Simulation summary

| crystal | symmetry | case | functional | remark | result | experiment |
|---|---|---|---|---|---|---|
| Ni2AgCuAl2 | Amm2 | - | AM05 | - | N(E) within ~0.2 eV of EF 0.374 states/eV per atom | - |
| YSc2Ga2N5 | R-3m | - | DFT (PBE) | - | CBM effective mass 0.41 m0 | - |
| orthorhombic Co2GeSi | Pmn2_1, no. 31 | - | DFT (PBEsol) | - | magnetization M 0.1 μ_B/atom | - |
| GeSb2Te4 | - | 2D sheet | MS2 | doubtful | ionization potential 4.6 eV | - |
| rhombohedral BGa3Sb4 | R3m, no. 160 | - | DFT-LDA | - | formation energy from the elements 0.1 eV atom⁻¹ | - |
| M'-O4TaY | - | - | DFT (PBE) | - | calculated band gap Eg 4.1 eV | optical gap = 5.1 eV (at an unstated temperature, from absorption and luminescence, on a powder) |
| trirutile O6Ta2V | - | - | DFT (PBE) | - | largest single-site spin moment (m_max) 2.294 Bohr magnetons | - |
| monoclinic Ge6Se5Sn2Te3 | Pm, no. 6 | - | r2SCAN+rVV10 | - | CBM effective mass 0.30 m0 | - |
| monoclinic O5TaV | Pm, no. 6 | - | DFT-LDA | - | formation energy from the elements -2.8 eV atom⁻¹ | - |
| cubic Mg4SeTe3 | P-43m, no. 215 | - | DFT (PBE) | without LO-TO splitting | top zone-centre optical mode 282 cm-1 | - |
| orthorhombic CoGePtSi | Pmm2, no. 25 | - | DFT (PBE) | - | mean atomic volume 14 A^3/atom | - |
| rhombohedral AlLuO3 | R3c, no. 161 | - | rSCAN | - | CBM effective mass 0.41 m0 | - |